Computed values

1. delta-MoN in P63mc: AM05 net magnetic moment μ 0.00 μB/atom
2. TlCl in Pm-3m: optB86b-vdW long-wavelength transverse optical (TO) phonon frequency 58.9 cm^-1 [observed: zone-centre TO phonon 63.7 cm⁻¹ (single crystal, 298 K)]
3. BeBr2 in Ibam: optB86b-vdW unit cell dimension a 5.482 Å, cell length b 10.379 Å, lattice parameter c 5.534 Å [observed: a = 5.569, b = 10.405, c = 5.543 Å (diffraction, on the paper's own axes)]
4. PrRu4P12 in Im-3: B3LYP (remark: 4f moments left out) net magnetic moment μ 0.03 μB/atom
5. β-AgI in P63mc: vdW-DF-cx shear modulus of a randomly oriented polycrystal 4.55 GPa, orientation-averaged Young's modulus 13.0 GPa, Poisson's ratio of a randomly oriented polycrystal 0.431, elastic tensor component C11 37.6 GPa, elastic tensor component C12 29.5 GPa, elastic tensor component C13 26.6 GPa [observed: shear modulus 4.4 GPa (β), Young's modulus 12 GPa (β), Poisson's ratio 0.413 (wurtzite, 298 K, Hill average of measured single-crystal constants, ultrasonic pulse), C11 29.3 GPa (295 K), C12 21.3 GPa (wurtzite, 298 K), C13 19.6 GPa (wurtzite, 298 K)]
6. ilmenite-type CoTiO3, on the r2SCAN+U structure: G₀W₀@r²SCAN with spin-orbit coupling theoretical Eg 2.48 eV [observed: band gap 2.2 eV]
7. Mn5Si3O12 in Ia-3d: r²SCAN+rVV10 net magnetic moment μ 1.15 μB/atom
8. grossite (CaAl4O7): GGA-PBEsol theoretical minimum direct band gap 4.10 eV
9. CaB6 in Pm-3m: HSEsol shear modulus of a randomly oriented polycrystal 91.2 GPa, orientation-averaged Young's modulus 230 GPa, Poisson's ratio of a randomly oriented polycrystal 0.258, elastic tensor component C11 466 GPa, elastic tensor component C12 4.6 GPa, elastic tensor component C13 4.6 GPa [observed: Young's modulus 451 GPa (CaB6 type)]
10. spodumene (LiAlSi2O6): optB86b-vdW unit cell dimension a 9.552 Å, cell length b 8.412 Å, lattice parameter c 5.248 Å, interaxial angle β 110.37 ° [observed: a = 9.474, b = 8.39, c = 5.219 Å (powder, 295 K, X-ray diffraction, on the paper's own axes)]
11. zircon-type LuVO4 in I41/amd: HSEsol (remark: without LO-TO splitting) ω_max(Γ) 962 cm^-1 [observed: highest zone-centre phonon 900 cm⁻¹ (single crystal, polarized micro-Raman spectroscopy)]
12. Hg3AsS4Br in P63mc: HSE06+D3 theoretical minimum direct band gap 2.59 eV
13. CeSi in Pnma: HSE net magnetic moment μ 0.76 μB/atom [observed: saturation moment per atom 0.875 μB (orthorhombic FeB-type, single crystal)]
14. Tl2BiP2S7 in C2/c: r²SCAN-L cell volume per atom 26.6 A^3/atom [observed: volume 25.30 Å³/atom (175 K, diffraction)]
15. rock-salt SrSe in Fm-3m: r²SCAN+rVV10 (remark: of the electrons alone, at long wavelengths) refractive index 2.17, birefringence 0.000 [observed: refractive index 2.22 (at 589 nm)]
16. Cs3Nb2AsSe11 in Cc: B3LYP theoretical Eg 2.42 eV